Simulation summary

AlAs (aluminium arsenide) | AK13 | mean electronic relative permittivity 7.357 | long-wavelength refractive index (mean over directions) 2.712 | birefringence (extraordinary less ordinary index) 0.000; vs measured: electronic permittivity 8.5, refractive index 3.2 (sphalerite, at 540 nm)
CaAl2SiGeO8 (P3) | DFT (PBEsol) | mean electronic relative permittivity 2.794 | long-wavelength refractive index (mean over directions) 1.671 | birefringence (extraordinary less ordinary index) 0.001; vs measured: CaAl2SiGeO8 (phase not stated): refractive index 1.615 (at 589 nm, greatest principal value)
Cs4Ag2PAs (Amm2) | r2SCAN+D4 (remark: doubtful) | mean electronic relative permittivity 6.106 | long-wavelength refractive index (mean over directions) 2.471
BiScO2S (P4mm) | DFT-LDA | mean electronic relative permittivity 7.406 | long-wavelength refractive index (mean over directions) 2.721 | birefringence (extraordinary less ordinary index) -0.369 | lowest optical phonon at the zone centre (negative if imaginary) 62.62 cm⁻¹
SbRhF6 (R-3) | N12 | mean electronic relative permittivity 4.295 | long-wavelength refractive index (mean over directions) 2.072
CdPb2S3 (Immm), +1.6% biaxial strain in the (001) plane, other dimensions held | DFT (PBEsol) (remark: doubtful) | mean electronic relative permittivity 14.07 | long-wavelength refractive index (mean over directions) 3.751
Al3BP3As (Pmm2), +0.75% biaxial strain in the (001) plane | DFT (PBEsol) (remark: doubtful) | mean electronic relative permittivity 9.821 | long-wavelength refractive index (mean over directions) 3.134
RbCs2K2F5 (C2/m) | r2SCAN meta-GGA | mean electronic relative permittivity 2.126 | long-wavelength refractive index (mean over directions) 1.458
CuAg2C3N3SeS2 (Cm) | DFT (PBEsol) | mean electronic relative permittivity 4.194 | long-wavelength refractive index (mean over directions) 2.048
Al2SnTe (I-42d) | DFT (PBEsol) (remark: doubtful) | mean electronic relative permittivity 13.66 | long-wavelength refractive index (mean over directions) 3.696
Na2Hf2O5 (C2/m) | r2SCAN+D3(BJ)-ATM | mean electronic relative permittivity 2.903 | long-wavelength refractive index (mean over directions) 1.704
SnSe (tin(II) selenide) (I4/m) | r2SCAN meta-GGA | mean electronic relative permittivity 7.996 | long-wavelength refractive index (mean over directions) 2.828; vs measured: SnSe (Pnma): electronic permittivity 16 (single crystal, along c, 295 K, far-infrared reflectance), refractive index 3.595 (extrapolated to infinite wavelength)